Calculated properties

crystal	symmetry	theory	formation energy from the elements [eV per atom]	measured
Mn5Si3-type Zr5Si3	P63/mcm	DFT-r2SCAN	-0.86	formation enthalpy -138 kcal/mol (298 K)
cristobalite-type BPO4	I-4	DFT-r2SCAN	-2.47	-
Ba2SmInSe5	Cmc21	rVV10	-1.65	-
Cs2TeI6	Fm-3m	DFT-HSE06	-0.89	-
SmCrO3	Pnma	rVV10	-2.98	-
barite-type BaCrO4	-	vdW-DF2	-2.78	formation enthalpy -1446 kJ/mol (298 K)
cubic BaZrO3	-	PBE0	-3.45	formation enthalpy -1779.5 kJ/mol (298 K)
Os2Si3	Pbcn	optB86b-vdW	-0.41	formation enthalpy -49.5 kcal/mol (298 K)
wurtzite InN	-	MACE-MPA-0 (a learned potential that was trained on PBE), at its own relaxed structure and not DFT's	0.09	formation enthalpy -4.8 kcal/mol, or -0.104 eV/atom (298 K)
α-Ta2C	-	MS2	-0.59	formation enthalpy -203 kJ/mol (298 K)
BaDy2CuO5	Pnma	HSEsol	-2.94	-
Tl2Te	C2/c	DFT-PBE	-0.30	formation enthalpy -92 kJ/mol (298 K)
Ni3TeO6	R3	HSEsol	-1.35	formation enthalpy -1265 kJ/mol, or -1.311 eV/atom (powder, 298 K, transpiration vapour pressure)
C15 ScIr2	Fd-3m	rVV10	-0.72	formation enthalpy -199 kJ/mol (by direct synthesis calorimetry)
Ba2GaSe4	P21/c	DFT-PBEsol	-1.45	-
Cs2PdSe8	I41/acd	r2SCAN0	-0.64	-
SmBiW2O9	Pnma	DFT-r2SCAN	-2.50	-
rock-salt PbSe	-	PET-OMATPES (a learned potential that was trained on r2SCAN), at its own relaxed structure and not DFT's	-0.68	formation enthalpy -102.9 kJ/mol (298 K)
cubic Y2O3	Ia-3	HSEsol	-3.81	formation enthalpy -3.9494 eV/atom (298 K)
Pd3Si	Pnma	DFT-r2SCAN	-0.60	formation enthalpy -253 kJ/mol (298 K)
SbF3	Ama2	r2SCAN, corrected for spin-orbit coupling	-2.47	formation enthalpy -2.372 eV/atom (orthorhombic, 298 K)
uvarovite (Ca3Cr2Si3O12)	-	vdW-DF3-opt2	-2.97	formation enthalpy -6034.6 kJ/mol (uvarovite, 298 K)
rock-salt RbBr	-	B3LYP	-1.99	formation enthalpy -389.2 kJ/mol (298 K, thermochemical table)
Re2Al	I4/mmm	rVV10	-0.23	-
cubic GeTe	Fm-3m	r2SCANh	0.02	GeTe (R3m): formation enthalpy -49.5 kJ/mol (powder, 298 K)
β-PbF2	-	OFR2	-2.33	formation enthalpy -676.13 kJ/mol (beta)
scheelite-type SrMoO4	-	r2SCANh	-2.75	formation enthalpy -1549.3 kJ/mol (tetragonal, 298 K)
monoclinic CuF2	-	DFT-r2SCAN	-1.82	formation enthalpy -131.2 kcal/mol (298 K)
tetragonal NaBH4	P42/nmc	DFT (LDA)	-0.40	NaBH4 (Fm-3m): formation enthalpy -188.6 kJ/mol, or -0.3258 eV/atom (298 K)
Bi2ZnB2O7	Pba2	DFT-r2SCAN	-1.93	-
delta-Y2S3	P21/m	vdW-DF3-opt2	-2.22	formation enthalpy -2.446 eV/atom (298 K)
Al2W3O12	Pbcn	optB86b-vdW	-2.52	-